Simulation summary

compound, space group, case, functional, remark, result, lab value
Si4GeC3, P-43m, "substitutional B impurity at the Ge site, 1/4 substitution", DFT-r2SCAN, -, length of lattice vector a 4.602 angstrom; average nearest-neighbor distance at the 4-coordinate dopant site 1.918 angstrom; relative change in mean atomic volume -3.701 %, -
Ga3Al2As3Sb2 (1 0 0) surface, I-4m2, film 8.4 angstroms in thickness, DFT-PBE, -, mean nearest-neighbor separation 2.520 angstrom; separation of the film's two opposite outermost atomic planes 7.283 angstrom; min. internuclear distance 2.458 angstrom, -
Pt4GeSi3, Pm, "neutral C at an interstitial site, 32 atoms/cell", DFT-PBEsol, -, largest displacement of a host atom 0.771 angstrom, -
NbWSi4, P-1, -, DFT-PBEsol, -, electronic density of states near the Fermi level (within about 0.4 eV) 0.259 states/eV per atom; modulus of rigidity (Hill average) 167.3 GPa; Hill-averaged Young's modulus 395.0 GPa; Poisson's ratio ν_H in the Hill approximation 0.181; polycrystalline longitudinal sound velocity 7.440 km/s; shear sound speed (polycrystalline) 4.646 km/s, -
TiS3, P21/m, "free-standing 2D crystal, 1-layer", DFT-PBEsol, doubtful: it includes the strain energy of another functional's geometry, formation energy from the elements -1.08 eV per atom, -
LiRuIn2, Fm-3m, "neutral Ru vacancy, 32-atom cell, from the pure elements", DFT-PBEsol, -, defect formation energy -0.19 eV, -
InAlN2 (11-20) surface, R3m, film 5.0 angstroms in thickness, LAK, doubtful: it includes the strain energy of another functional's geometry, γ_surf 1.67 J/m2, -
Ga2TeSe, P-3m1, -, HSE06@PBE, -, computed E_g (direct) 0.897 eV, "GaTe0.5Se0.5 (alloy, monoclinic, C2/m): band gap = 1.8 eV (nanostructure, photoluminescence)"
Sb4S3Te3, -, "substitutional Bi impurity at the Te site (site 1 of 3) in a sheet, 1/6 substitution", DFT-PBEsol, -, length of lattice vector a 3.952 angstrom; b lattice parameter 6.845 angstrom; geometric thickness (center to center of the outermost atoms) 7.914 angstrom; average nearest-neighbor distance at the 6-coordinate dopant site 3.195 angstrom; per-atom area change ΔA/A_0 -4.044 %, -
NiSi, -, "(001) surface slab, around 11 angstroms thick, outermost silicon swapped out for germanium", DFT-PBE, -, mean nearest-neighbor separation 2.294 angstrom; geometric thickness (center to center of the outermost atoms) 10.54 angstrom; shortest interatomic distance between a substituted site and the remainder of the film 2.396 angstrom, -
PtNiSi2, Pmc21, "(010) surface, 17.6 Å film", DFT (LDA), -, electronic DOS g(E_F) 0.500 states/eV per atom, -
MoGeSi, I4mm, -, DFT-PBE, -, electronic density of states near the Fermi level (within about 0.4 eV) 0.194 states/eV per atom, -
FeB-type TiSi, -, -, PET-OMat-S (machine-learned potential), -, cell volume per atom 14.9 Å^3/atom, -
Pt3NiAl6, P3m1, -, PET-OMat-S (machine-learned potential), -, modulus of rigidity (Hill average) 74.29 GPa; Hill-averaged Young's modulus 190.4 GPa; C11 231.7 GPa; C12 101.0 GPa; C13 91.15 GPa; C33 278.4 GPa, -
bcc In (1 1 0) surface, -, film 10.5 angstroms in thickness, DFT-r2SCAN, -, γ_surf 0.35 J/m2, In (I4/mmm): mean surface energy = 0.63 J/m² (generally measured just below the melting point)
WGeSi (1 0 0) surface, I4mm, film 8.2 angstroms in thickness, DFT-PBE, -, workfunction 4.82 eV, -
Hf2CN (1 1 0) surface, P4/mmm, film 9.1 angstroms in thickness, PET-OMAD-S (machine-learned potential), -, γ_surf 1.65 J/m2, -
WSSe, P-3m1, "As substituting for Se, 1 in 8", rev-vdW-DF2, -, energy of substitution 1.46 eV, -
Cd2P3I, C2/c, -, DFT-r2SCAN, -, length of lattice vector a 8.321 angstrom; b lattice parameter 9.357 angstrom; c 7.568 angstrom; density ρ 5.082 g/cm^3; mean nearest-neighbor separation 2.470 angstrom; cell angle beta (conventional cell) 99.51 deg, "a = 8.243, b = 9.334, c = 7.516 Å (on the paper's own axes)"
Ta2BP (11-20) surface, R-3m, film 5.0 angstroms in thickness, revPBE, -, electronic density of states near the Fermi level (within about 0.2 eV) 0.582 states/eV per atom, -
RhPtAl2 (1 1 0) surface, P4/mmm, film 6.6 angstroms in thickness, DFT-PBE, -, workfunction 4.84 eV, -
Cd2AlCr3S8, R-3m, -, r2SCAN+rVV10, -, bulk modulus B 92 GPa, -
Ge2SnN4, R3m, -, PET-MAD-S 1.6 (machine-learned potential), -, cell volume per atom 11.0 Å^3/atom, -
MgZn2S2Se, P3m1, with +1.5% equibiaxial strain parallel to (0001) in the ordered crystal's frame, DFT-HSE06, -, computed widest band gap in the vicinity of the Fermi level 2.691 eV; computed E_LUMO − E_HOMO 2.691 eV, -
Hf2V2TiN5, Immm, -, PET-OMat-S (machine-learned potential), -, formation energy from the elements -1.46 eV per atom, -
FePt4Co2Ni, P-4m2, -, EAM (force field), -, "energy of mixing ΔE_mix (reference states: FePt4Ni3 and FePt4Co3, both in space group P-4m2) -0.867 meV per atom", -
YRu2Si2 (1 0 0) surface, I4/mmm, film 6.2 angstroms in thickness, SevenNet-l3i5 (machine-learned potential), -, γ_surf 2.16 J/m2, -
In5PAs4, Cm, "neutral In vacancy (site 4 of 5), 30-atom cell, from the pure elements", MACE-MPA-0 (machine-learned potential), -, defect formation energy 2.59 eV, -
Rb2CdHgF6, Fm-3m, -, RPBE, -, modulus of rigidity (Hill average) 19.34 GPa; Hill-averaged Young's modulus 52.01 GPa; highest phonon frequency at q = 0 for the cell used in the calculation 453.2 cm⁻¹; Poisson's ratio ν_H in the Hill approximation 0.344; polycrystalline longitudinal sound velocity 4.002 km/s; shear sound speed (polycrystalline) 1.950 km/s, -
In2GaAl3SbAs5, Cm, -, DFT-PBEsol, -, "m_h* (harmonic average over directions) 0.106 m_0; energy of mixing ΔE_mix (reference states: In2GaAl3Sb6 and In2GaAl3As6, both in space group Cm) 11.04 meV per atom", -
GeSiO4, Cmmm, "(010) surface, 12.3 Å film", DFT (LDA), -, E_vac − E_VBM 7.97 eV, -
LaSi2NbO8 (1 0 0) surface, I-4m2, film 10.4 angstroms in thickness, WC, -, E_vac − E_VBM 6.91 eV, -